{"compound": "tetragonal VTiTaO6", "space_group": "P42nm", "method": "LDA+U", "largest on-site spin moment [Bohr magnetons]": 1.811}
{"compound": "Sr4In8O15N", "space_group": "Pm", "method": "r²SCAN+rVV10", "largest on-site spin moment [Bohr magnetons]": 0.572}
{"compound": "LiMnO2", "space_group": "Fddd", "method": "r²SCAN+rVV10", "largest on-site spin moment [Bohr magnetons]": 3.364, "lab value": "LiMnO2 (Pmmn): ordered moment 3.69 μB (for Mn, at 11 K, by neutron diffraction, on a powder)"}
{"compound": "EuH2", "space_group": "Pnma", "method": "PBEsol+SOC", "largest on-site spin moment [Bohr magnetons]": 6.543, "maximum absolute site-resolved orbital moment m_orb [Bohr magnetons]": 0.239}
{"compound": "rhombohedral NdOF", "space_group": "R-3m", "method": "HISS", "largest on-site spin moment [Bohr magnetons]": 2.888}
{"compound": "orthorhombic Ti2Cl3I3", "space_group": "Amm2", "method": "r²SCAN+D3(BJ)", "remark": "doubtful: the cell's symmetry or starting geometry may have kept it from a lower structure", "largest on-site spin moment [Bohr magnetons]": 0.003}
{"compound": "wurtzite-stannite Cu2MnSiS4", "method": "DFT-r2SCAN", "largest on-site spin moment [Bohr magnetons]": 4.320, "lab value": "ordered moment 4.1 μB (for Mn, give or take 0.1, at 2 K, by neutron diffraction, on a powder)"}
{"compound": "orthorhombic Ca2VO3", "space_group": "Immm", "method": "r²SCAN+D3(BJ)-ATM", "largest on-site spin moment [Bohr magnetons]": 2.324}
{"compound": "tetragonal FePt4Zn (101) surface", "space_group": "P4/mmm", "system": "10.6 Å thick layer", "method": "DFT-HSE06", "remark": "doubtful: the cells may be in different spin or electronic states, so their differences needn't come from the stated change", "largest on-site spin moment [Bohr magnetons]": 3.716}
{"compound": "monoclinic gadolinium disilicate", "space_group": "C2/m", "method": "PBEsol+SOC", "remark": "doubtful", "largest on-site spin moment [Bohr magnetons]": 6.742, "maximum absolute site-resolved orbital moment m_orb [Bohr magnetons]": 0.015}
{"compound": "InAl5Sb6", "space_group": "P3m1", "system": "neutral Al vacancy (site 1 of 5), 48-atom cell", "method": "DFT-r2SCAN", "largest on-site spin moment [Bohr magnetons]": 0.251}
{"compound": "rhombohedral InNiO3 (11-20) surface", "space_group": "R3c", "system": "10.4 Å thick layer", "method": "DFT-HSE06", "largest on-site spin moment [Bohr magnetons]": 1.102}
{"compound": "hexagonal silver nickel oxide", "space_group": "P63/mmc", "method": "HISS", "remark": "doubtful: the cell's symmetry or starting geometry may have kept it from a lower structure", "largest on-site spin moment [Bohr magnetons]": 1.283, "lab value": "AgNiO2 (2H hexagonal, charge-ordered sqrt3 x sqrt3 cell, P6322): ordered moment 1.522 μB (for Ni, 4 K, neutron powder diffraction)"}
{"compound": "triclinic HPb2PF10", "space_group": "P-1", "system": "Sb incorporated on the Pb sublattice (Sb_Pb), site fraction 1/4", "method": "MS0", "remark": "doubtful: differences from other cells or methods may come from unequal k-meshes, smearings or other settings", "largest on-site spin moment [Bohr magnetons]": 0.408}
{"compound": "trigonal NbVI6", "space_group": "P-31m", "system": "neutral interstitial Cu (Cu_i), 24 atoms/cell", "method": "r²SCAN+D3(BJ)", "largest on-site spin moment [Bohr magnetons]": 2.573}
{"compound": "orthorhombic Sc2IrBiO8", "space_group": "Cmmm", "method": "BEEF-vdW", "remark": "not the ground state", "largest on-site spin moment [Bohr magnetons]": 1.075}